{"compound": "GaAs", "space_group": "R-3m", "system": "on the lattice of GaP", "observed": "unstrained GaAs (F-43m): highest zone-centre phonon 269 cm⁻¹ (far-infrared ellipsometry)", "method": "GFN1-xTB (tight binding)", "remark": "without LO-TO splitting", "highest phonon wavenumber at q = 0 (without LO–TO splitting) [1/cm]": 313}
{"compound": "AuSbS2", "space_group": "P4mm", "system": "+2.4% uniaxial strain along [110]", "method": "revPBE+D3(BJ)", "remark": "without LO-TO splitting", "highest phonon wavenumber at q = 0 (without LO–TO splitting) [1/cm]": 323}
{"compound": "TaNb3As2Sb2", "space_group": "Cm", "method": "DFT (PBE)", "remark": "without LO-TO splitting", "highest phonon wavenumber at q = 0 (without LO–TO splitting) [1/cm]": 261}
{"compound": "Bi2O2Se", "space_group": "I4/mmm", "system": "-0.8% uniaxial strain along [001]", "method": "PBE+D3(BJ)", "remark": "without LO-TO splitting", "highest phonon wavenumber at q = 0 (without LO–TO splitting) [1/cm]": 434}
{"compound": "CrNNb", "space_group": "P4/nmm", "method": "DFT (r2SCAN)", "remark": "without LO-TO splitting", "highest phonon wavenumber at q = 0 (without LO–TO splitting) [1/cm]": 569}
{"compound": "AlGaP2", "space_group": "P-4m2", "system": "+2% biaxial strain in the (001) plane", "method": "DFT (PBE)", "remark": "without LO-TO splitting", "highest phonon wavenumber at q = 0 (without LO–TO splitting) [1/cm]": 414}
{"compound": "wurtzite ZnO", "space_group": "P63mc", "observed": "highest zone-centre phonon 552 cm⁻¹ (the silent B1 mode, at 10 K, by inelastic neutron scattering, on a single crystal)", "method": "MACE-MPA-0+D3(BJ) (machine-learned potential)", "remark": "without LO-TO splitting", "highest phonon wavenumber at q = 0 (without LO–TO splitting) [1/cm]": 521}
{"compound": "Ru2CoNiAl4", "space_group": "R-3m", "method": "SevenNet-0 (machine-learned potential)", "remark": "without LO-TO splitting", "highest phonon wavenumber at q = 0 (without LO–TO splitting) [1/cm]": 314}
{"compound": "PbTe (lead monotelluride)", "space_group": "P63/mmc", "system": "-1.5% biaxial strain in the (0001) plane", "observed": "unstrained PbTe (rocksalt, Fm-3m): highest zone-centre phonon 25.81 cm⁻¹ (single crystal, 100 K, inelastic neutron scattering)", "method": "CHGNet 0.3.0 (machine-learned potential)", "remark": "without LO-TO splitting", "highest phonon wavenumber at q = 0 (without LO–TO splitting) [1/cm]": 70}
{"compound": "AlGaNP", "space_group": "P3m1", "method": "PET-OMAD-S (machine-learned potential)", "remark": "without LO-TO splitting", "highest phonon wavenumber at q = 0 (without LO–TO splitting) [1/cm]": 531}
{"compound": "In2Au2O3S3", "space_group": "C2", "method": "SevenNet-0 (machine-learned potential)", "remark": "without LO-TO splitting", "highest phonon wavenumber at q = 0 (without LO–TO splitting) [1/cm]": 573}
{"compound": "2H-carborundum", "space_group": "P63mc", "system": "-0.75% biaxial strain in the (0001) plane", "observed": "unstrained SiC (3-layer polytype, F-43m): highest zone-centre phonon 795 cm⁻¹ (Raman)", "method": "GFN1-xTB (tight binding)", "remark": "without LO-TO splitting", "highest phonon wavenumber at q = 0 (without LO–TO splitting) [1/cm]": 717}
{"compound": "SiCl3", "space_group": "C2/m", "system": "+6.75% shear strain between [010] and [100]", "method": "rev-vdW-DF2", "remark": "without LO-TO splitting", "highest phonon wavenumber at q = 0 (without LO–TO splitting) [1/cm]": 598}
{"compound": "Ga2InN3", "space_group": "I-4m2", "method": "DFT (PBEsol)", "remark": "without LO-TO splitting", "highest phonon wavenumber at q = 0 (without LO–TO splitting) [1/cm]": 643}
{"compound": "HfMg2O6Zr", "space_group": "P4/mmm", "method": "DFT (PBEsol)", "remark": "without LO-TO splitting", "highest phonon wavenumber at q = 0 (without LO–TO splitting) [1/cm]": 867}
{"compound": "Al2NbO12Sr4Ta", "space_group": "I4/mmm", "method": "MACE-MPA-0 (machine-learned potential)", "remark": "without LO-TO splitting", "highest phonon wavenumber at q = 0 (without LO–TO splitting) [1/cm]": 938}
{"compound": "HgMg2SSe2", "space_group": "Imm2", "method": "MACE-MPA-0 (machine-learned potential)", "remark": "without LO-TO splitting", "highest phonon wavenumber at q = 0 (without LO–TO splitting) [1/cm]": 310}
{"compound": "wurtzite cadmium monosulfide", "system": "at 2 GPa", "observed": "CdS (F-43m): highest zone-centre phonon 246 cm⁻¹ (film, 4.1 nm, 100 K, in situ resonant Raman)", "method": "DFT (PBEsol)", "remark": "without LO-TO splitting", "highest phonon wavenumber at q = 0 (without LO–TO splitting) [1/cm]": 309}
{"compound": "MoS4Sn", "space_group": "P-6m2", "system": "+1.5% biaxial strain in the (0001) plane", "method": "DFT-LDA", "remark": "without LO-TO splitting", "highest phonon wavenumber at q = 0 (without LO–TO splitting) [1/cm]": 416}
{"compound": "CoNiPt2Si4", "space_group": "Pm", "method": "MACE-MPA-0 (machine-learned potential)", "remark": "without LO-TO splitting", "highest phonon wavenumber at q = 0 (without LO–TO splitting) [1/cm]": 382}
{"compound": "Si2GeSn", "space_group": "P-4m2", "system": "-1.2% biaxial strain in the (001) plane", "method": "DFT-LDA", "remark": "without LO-TO splitting", "highest phonon wavenumber at q = 0 (without LO–TO splitting) [1/cm]": 385}
{"compound": "CdO2Zn", "space_group": "P3m1", "system": "+1.5% biaxial strain in the (0001) plane, other dimensions held", "method": "MACE-MPA-0 (machine-learned potential)", "remark": "without LO-TO splitting", "highest phonon wavenumber at q = 0 (without LO–TO splitting) [1/cm]": 490}
{"compound": "CuO2Zn", "space_group": "R3m", "method": "DFT (PBEsol)", "remark": "without LO-TO splitting", "highest phonon wavenumber at q = 0 (without LO–TO splitting) [1/cm]": 485}
{"compound": "MoSeTe", "space_group": "R3m", "system": "+1.5% shear strain between [1-100] and [0001]", "method": "PBE+D3(BJ)", "remark": "without LO-TO splitting", "highest phonon wavenumber at q = 0 (without LO–TO splitting) [1/cm]": 318}
{"compound": "TaMnGa2", "space_group": "Cmmm", "method": "PET-OMat-S (machine-learned potential)", "remark": "without LO-TO splitting", "highest phonon wavenumber at q = 0 (without LO–TO splitting) [1/cm]": 229}
{"compound": "Se2SnZn", "space_group": "R-3m", "method": "DFT (PBE)", "remark": "without LO-TO splitting", "highest phonon wavenumber at q = 0 (without LO–TO splitting) [1/cm]": 148}
{"compound": "Fe2Mn3Ni", "space_group": "Pmm2", "method": "MEAM (force field)", "remark": "without LO-TO splitting", "highest phonon wavenumber at q = 0 (without LO–TO splitting) [1/cm]": 235}
{"compound": "GaIn3N4", "space_group": "P-43m", "method": "PBE+D3", "remark": "without LO-TO splitting", "highest phonon wavenumber at q = 0 (without LO–TO splitting) [1/cm]": 586}
{"compound": "Ag3Al5Cu4", "space_group": "Cmm2", "method": "EAM (force field)", "remark": "without LO-TO splitting", "highest phonon wavenumber at q = 0 (without LO–TO splitting) [1/cm]": 305}
{"compound": "N5Sc4Y", "space_group": "R-3m", "method": "DFT (r2SCAN)", "remark": "without LO-TO splitting", "highest phonon wavenumber at q = 0 (without LO–TO splitting) [1/cm]": 647}
{"compound": "CdZnGe2O6", "space_group": "R3", "method": "SevenNet-l3i5 (machine-learned potential)", "remark": "without LO-TO splitting", "highest phonon wavenumber at q = 0 (without LO–TO splitting) [1/cm]": 648}
{"compound": "Cd2HgSTe2", "space_group": "P3m1", "method": "DFT (PBE)", "remark": "without LO-TO splitting", "highest phonon wavenumber at q = 0 (without LO–TO splitting) [1/cm]": 231}